First-principles data

When cesium cadmium arsenide (CsCd4As3) [P4/mmm] is calculated with DFT-r2SCAN, the isotropic shear modulus μ (Hill approximation) is 16.62 GPa, the VRH-averaged elastic modulus E is 42.17 GPa, the C11 is 75.00 GPa, the C12 is 15.29 GPa and the C13 is 15.92 GPa. When Na6OSe2 [P-3m1] (at the lattice parameters of Na6OTe2) is calculated with DFT-PBEsol (remark: doubtful), the direction-averaged optical dielectric constant is 4.794 and the orientationally averaged refractive index in the long-wavelength limit is 2.190. We ran DFT-HSE06 on intermetallic AuInSn [P4_2/mmc] and found that its DOS near E_F (about ±0.2 eV) is 0.368 states/eV per atom. When Hf3SSe4Te [P3m1] (under uniaxial strain of +1% in the [11-20] direction) is calculated with r2SCAN+D3(BJ), the DOS near E_F (about ±0.2 eV) is 0.143 states/eV per atom, the ΔE vs. the undeformed cell is 0.900 meV atom⁻¹ and the σ_uniaxial (tensile > 0) is 1.113 GPa. Experiment gives CdSe (F-43m) a band gap of 1.67 eV (zincblende). We ran EV93 on zinc-blende CdSe and found that its theoretical band gap is 1.24 eV. We ran DFT-PBEsol on ordered MgSiP0.5Sb0.5As [C2] (ε_biax = +3% in the (001) plane, all other strains zero) (remark: doubtful) and found that its static k value is 14.1. We ran DFT-r2SCAN on Ca3Al2GaSi2TaO14 [C2] and found that its ω_max(Γ) of the simulation cell is 999.8 cm-1 and its ΔH_mix relative to Ca3Ga3Si2TaO14 (P321) and Ca3Al3Si2TaO14 (P321) is 0.365 meV atom⁻¹. When intermetallic NbRu2Al [Fm-3m] (+1.5% [111] uniaxial strain, lateral dimensions fixed) is calculated with DFT-r2SCAN, the avg. NN distance r_NN is 2.669 Å, the min. Al–1NN distance is 2.669 Å and the distance from Al to its farthest first-shell neighbor is 2.706 Å. When strontium cobalt germanide (SrCo2Ge2) [I4/mmm] is calculated with DFT-HSE06, the DOS near E_F (about ±0.2 eV) is 0.208 states/eV per atom. We ran SevenNet-l3i5 (machine-learned potential) on rhodium nickel silicide (RhNiSi2) [P4mm] (remark: doubtful: it relaxed to a cell whose proportions differ from the given one's by over 8%) and found that its isotropic shear modulus μ (Hill approximation) is 44.03 GPa, its VRH-averaged elastic modulus E is 121.4 GPa, its C11 is 219.0 GPa, its C12 is 208.5 GPa, its C13 is 113.2 GPa and its C33 is 214.5 GPa. When intermetallic Mo2RhIr [Pmmm] is calculated with GAM, the volume per atom is 14.8 Å³/atom. We ran DFT-HSE06 on ordered HfS0.5Se0.5Te [P3m1] (remark: doubtful) and found that its theoretical band gap is 0.33 eV. We ran MACE-MPA-0 (machine-learned potential) on intermetallic ScZrRh2 [P4/mmm] and found that its bulk elastic modulus is 141 GPa. When ordered AlSiTe0.75S0.25 [Pm] is calculated with r2SCAN+rVV10, the calculated density is 3.394 g/cm3, the avg. NN distance r_NN is 2.446 Å, the a is 6.779 Å, the b is 3.927 Å, the length of lattice vector c is 11.89 Å and the cell angle beta (conventional cell) is 100.8 °. When IBr3 [P-1] (at 3 gigapascals) is calculated with DFT (LDA), the lowest Γ-point phonon frequency excluding acoustic modes (imaginary reported as negative) is 43.68 cm-1. We ran vdW-DF-cx on intermetallic Mg2ScCu3 [P4/mmm] and found that its volume per atom is 15.8 Å³/atom. We ran PET-OMat-S (machine-learned potential) on intermetallic TiRhCuSn [F-43m] and found that its volume per atom is 15.7 Å³/atom. When strontium calcium germanide (SrCaGe) [F-43m] is calculated with DFT (LDA), the E_form is -0.58 eV/atom. When ordered MgScMo0.5W0.5O4 [C2/m] is calculated with r2SCAN+D3(BJ)-ATM (remark: not the ground state), the magnetic moment per atom is 0.00 μB per atom. When ZnTe (P63mc) is measured, the band gap is 2.3 eV (nanostructure, micro-photoluminescence of single nanowires at room temperature). When wurtzite ZnTe [P63mc] (+1.5% uniaxial strain along [11-20], other dimensions held) is calculated with r2SCAN0, the theoretical min. direct gap is 3.131 eV. We ran DFT-r2SCAN on ordered SrSe0.25Te0.75 [Cmmm] (remark: without LO-TO splitting) and found that its top zone-centre optical mode is 159 cm-1. When MnAl2S2Se2 [P1] is calculated with M08-HX, the largest atomic spin magnetic moment is 4.511 μ_B. We ran DFT-r2SCAN on Al2BP2As [P3m1] (-0.5% biaxial strain in the (0001) plane) and found that its lattice strain Δd/d_0 of the (0001) planes is 0.213 %. When TiO2 [C2/m] is calculated with DFT-PBEsol (remark: doubtful: two programs disagree under PBEsol), the ω_max(Γ) of the simulation cell is 789.0 cm-1. Measurements on AgInTe2 (chalcopyrite, I-42d) find a density of 6.12 g/cm³ (X-ray). When silver indium telluride (AgInTe2) [P-4m2] is calculated with DFT-r2SCAN, the calculated density is 5.831 g/cm3, the avg. NN distance r_NN is 2.794 Å, the a is 4.550 Å, the length of lattice vector c is 6.574 Å and the shortest Ag nearest-neighbor distance is 2.781 Å. We ran DFT-PBEsol on gold gallium selenide (AuGaSe2) [P4_2/m] ((110)-plane biaxial strain: -1%) and found that its lowest Γ-point phonon frequency excluding acoustic modes (imaginary reported as negative) is 41.48 cm-1. We ran DFT-PBEsol on ordered Mg0.6Zn0.4Se0.4Te0.6 [Imm2] (remark: without LO-TO splitting) and found that its top zone-centre optical mode is 311 cm-1. When CsK2Sb (cubic, AlCu2Mn type, Fm-3m) is measured, the band gap is 1.0 eV (p-type). When cubic CsK2Sb ((001)-plane biaxial strain: -1%) is calculated with DD-RSH-CAM, the theoretical band gap is 1.70 eV. We ran HSEsol on VRuAuZn [F-43m] and found that its theoretical band gap is 0.00 eV. When intermetallic Sc3Sn [P6_3/mmc] (at the lattice parameters of Ti3Sn) is calculated with DFT-r2SCAN (remark: without LO-TO splitting), the top zone-centre optical mode is 324 cm-1. We ran LDA+U on ordered Cd0.25Zn0.75S0.25Te0.75 [Amm2] and found that its hole effective mass m_h* harmonically averaged over directions is 0.213 mₑ. When ZrTi2Se6 [R-3] (+3% biaxial strain in the (0001) plane) is calculated with r2SCAN+D3(BJ) (remark: doubtful: the gap is so narrow that the bands may be crossed or inverted), the theoretical band gap is 0.06 eV.